Calculated properties

| Compound | Space group | System | lab value | Theory | Remark | Result |
|---|---|---|---|---|---|---|
| BaFCl | P4/nmm, No. 129 | - | - | PET-MAD-S 1.6 (machine-learned potential) | - | formation energy -3.67 eV per atom |
| GaAlN2 | P3m1, No. 156 | superlattice with 3/3 periodicity | - | DFT-PBEsol | - | calculated band gap 2.58 eV |
| Fe4RuPd | Cmme, No. 67 | superlattice with 2/2 periodicity | - | RPBE | - | calculated band gap 0.00 eV |
| Ni4SiGe3 | Pm | - | - | DFT-PBE | - | density of states within about 0.4 eV of the Fermi level 0.326 states/eV per atom |
| Cr2Se2Te | - | isolated sheet, 2L, θ = 180°, Te atop Se | - | r²SCAN+rVV10 | - | net magnetic moment 1.20 μB per atom |
| Sb2SeTe2 | - | isolated sheet, parallel-stacked bilayer, Se on top of Te | - | HSE06@PBE | doubtful | ionization potential 4.48 eV |
| SbNbC2 | - | isolated sheet | - | HSE03 | - | calculated smallest direct gap 2.048 eV |
| Sn2CdMnN2P2 | P3m1, No. 156 | superlattice with 2/2 periodicity | - | DFT-PBEsol | - | volume 18.1 Å³ per atom |
| MoSe2 | - | isolated sheet, bilayer, 180° twist, Se on top of Se | - | PBE+D2 | - | ionization potential 5.31 eV |
| Ga3AlN2SbP | Cm | 1 + 1 superlattice | - | DFT-PBEsol | - | mean distance from P to its 4 nearest neighbours 2.336 Å; mean distance from Sb to its 4 nearest neighbours 2.708 Å |
| PdBr2 | C2/c, No. 15 | - | volume = 27.39 Å³/atom (diffraction) | DFT (LDA) | - | volume 24.2 Å³ per atom |
| Bi2Se3 | - | isolated sheet, parallel-stacked bilayer, Se on top of Bi | - | PBE+D4 | - | binding energy of the two layers 0.323 J/m² |
| Al2SbAs | Pmc21, No. 26 | superlattice with 1/1 periodicity | - | PET-OMat-S (machine-learned potential) | - | formation energy -0.29 eV per atom |
| Tl4EuSr | P-6m2, No. 187 | superlattice with 1/1 periodicity | - | DFT (LDA) | doubtful | density of states within about 0.4 eV of the Fermi level 0.800 states/eV per atom; spin polarisation near the Fermi level 59.69 % |
| Bi2SeTe2 | - | sheet, two layers, parallel, Te over Te | - | HSEsol | - | calculated band gap 0.84 eV |
| Mg3AsP | P-42m | 2 + 2 superlattice | - | DFT-PBEsol | - | formation energy -0.45 eV per atom |
| Nb2CN | P4/nmm | - | - | DFT-PBE | doubtful: it includes the strain energy of another functional's geometry | formation energy -0.83 eV per atom |
| FeB | Cmcm | - | FeB (Pnma): saturation moment per atom = 0.56 μB (extrapolated to 0 K) | DFT-PBE | - | net magnetic moment 0.68 μB per atom |
| NbTaAsP | Pmm2, No. 25 | superlattice with 1/1 periodicity | - | DFT (LDA) | doubtful: it includes the strain energy of another functional's geometry | formation energy -0.87 eV per atom |
| SnAg4Li2Ge | P4/nmm, No. 129 | superlattice with 2/2 periodicity | - | PET-OMat-S (machine-learned potential) | - | formation energy -0.21 eV per atom |
| NbVTaCN2 | Amm2, No. 38 | superlattice with 1/1 periodicity | - | DFT (LDA) | - | density of states within about 0.4 eV of the Fermi level 0.315 states/eV per atom |
| CuAl2S4 | - | sheet, two layers, parallel, S over Cu | - | PBE+D3 | - | calculated band gap 0.00 eV |
| HgCdAs4 | P2221, No. 17 | superlattice with 2/2 periodicity | - | DFT-r2SCAN | - | mean distance from Hg to its 4 nearest neighbours 2.745 Å |
| Al2Y2SiGe | Amm2, No. 38 | superlattice with 1/1 periodicity | - | rSCAN | doubtful: it includes the strain energy of another functional's geometry | formation energy -0.72 eV per atom |